When tellurium on the indium site in hexagonal YInO3 (yttrium indium oxide) (P63cm) (1 of 6 replaced) is calculated with r2SCAN+rVV10 (remark: doubtful), the calculated widest DOS gap near the Fermi level E_F is 0.974 eV. In the lab, undoped YInO3 (P63cm) shows a band gap of 3.8 eV (powder, diffuse reflectance edge).
We ran BEEF-vdW on oxygen on the selenium site in 2H-tantalum diselenide (1 of 16 replaced) and found that its substitutional energy is -2.12 eV.
When the (110) surface of HfNbMn2 (Fm-3m) (8.7 Å film) is calculated with optB88-vdW (remark: doubtful: it includes the strain energy of another functional's geometry), the surface energy σ is 2.61 J/m².
We ran HSEsol+SOC on the (110) surface of OsRuP4 (P2/m) (10.1 Å film) and found that its calculated VBM–CBM gap is 0.00 eV.
We ran rVV10 on a neutral H interstitial in Ca2PbI6 (P-31m) (27-atom cell) and found that its total magnetic moment per cell is 1 μB and its largest local magnetic moment (spin contribution) is 0.423 μB.
We ran HISS on cobalt on the nickel site (site 3 of 5) in tetragonal Ni12AlAs3 (P4/mmm) (8.33% Co doping) and found that its DOS near E_F (about ±0.4 eV) is 0.256 states/eV per atom, its spin polarization P close to the Fermi level is 12.22 %, its total magnetic moment per cell is 6.829 μB and its largest local magnetic moment (spin contribution) is 1.834 μB.
We ran DFT (PBEsol) on Mn3ReAl2 (Amm2) (remark: doubtful: it relaxed to a cell whose proportions differ from the given one's by over 8%) and found that its DOS near E_F (about ±0.4 eV) is 0.688 states/eV per atom, its shear modulus (VRH average) is 138.4 GPa, its E_Hill is 347.0 GPa, its Γ-point frequency of the computational cell's topmost phonon branch is 387.4 cm^-1, its E_mix (ref. Mn2Al and Re2Al, both I4/mmm) is 19.80 meV atom⁻¹ and its Voigt-Reuss-Hill Poisson ratio ν_VRH is 0.254.
We ran HSE06 hybrid DFT on a neutral niobium monovacancy in rhombohedral NaBa3NbO6 (R-3c) (44-atom supercell, referenced to the pure elements) (remark: doubtful: it includes the strain energy of another functional's geometry) and found that its energy of formation is 16.36 eV.
We ran HSE06 hybrid DFT on gold on the palladium site in tetragonal PdF4 (palladium tetrafluoride) (I41md) (1 of 8 replaced) and found that its substitutional energy is 2.42 eV.
When NpSb (Fm-3m) is calculated with r2SCAN meta-GGA, the magnetic moment per atom is 1.99 μB per atom.
We ran PET-MAD-S 1.6+D3(BJ) (machine-learned potential) on a neutral copper monovacancy in orthorhombic SrYCuS3 (Cmcm) (36-atom supercell, referenced to the pure elements) and found that its energy of formation is 0.72 eV.
We ran rVV10 on a two-dimensional (2D) nanosheet of monoclinic Bi2SSeI2 (Pm) (3-layer) and found that its direction-averaged hole mass m_h (harmonic mean) is 1.798 m₀.
We ran r2SCAN+D3(BJ)-ATM on cadmium on the zinc site (site 2 of 2) in monoclinic ordered Hg0.5Zn0.5Te (P2) (1 of 6 replaced) and found that its substitutional energy is 0.05 eV.
When a neutral arsenic antisite on the nitrogen site in monoclinic In4NP2As (Pm) (32-atom supercell, referenced to the pure elements) is calculated with r2SCAN+D3(BJ)-ATM+SOC (remark: doubtful: it includes the strain energy of another functional's geometry), the energy of formation is -1.82 eV.
When the (110) surface of RhPtGe (F-43m) (4.1 Å film) is calculated with r2SCAN meta-GGA, the surface energy σ is 1.79 J/m².
When the (010) surface plane of monoclinic Sn2Te5 (C2/m) (10.7 Å thick film) is calculated with DFT (PBEsol), the surface energy σ is 0.36 J/m².
We ran HSE06 hybrid DFT on tetragonal SrMg2InGe (I4mm) and found that its calculated VBM–CBM gap is 0.00 eV.
When a (001)-oriented slab of MnNi2 (film thickness ~11 Å, {100}-oriented with respect to the parent cubic axes, Fe in place of the outermost Mn) is calculated with DFT (PBEsol), the work function is 4.87 eV.
We ran r2SCAN meta-GGA on orthorhombic Rb3AuSn4 (Pmmn) and found that its length of lattice vector a is 7.261 Å, its cell parameter along the b axis is 13.22 Å and its length of lattice vector c is 6.617 Å.
We ran r2SCAN meta-GGA on MoRuNi (P21/m) and found that its DOS near E_F (about ±0.2 eV) is 0.731 states/eV per atom.
We ran SG4 on the (11-20) surface plane of rhombohedral BeZn3S2Se2 (R3m) (9.5 Å thick film) and found that its calculated VBM–CBM gap is 2.32 eV.
When the (100) surface of Ga2Al3P5 (C2) (17.3 Å film) is calculated with r2SCAN meta-GGA, the surface energy σ is 1.70 J/m².
We ran vdW-DF2 on Sr3Mn2NiO9 (P-3m1) and found that its magnetic moment per atom is 0.40 μB per atom.
When the (110) surface plane of L21 YCu2In (6.9 Å thick film) is calculated with DFT-LDA, the DOS near E_F (about ±0.2 eV) is 0.627 states/eV per atom.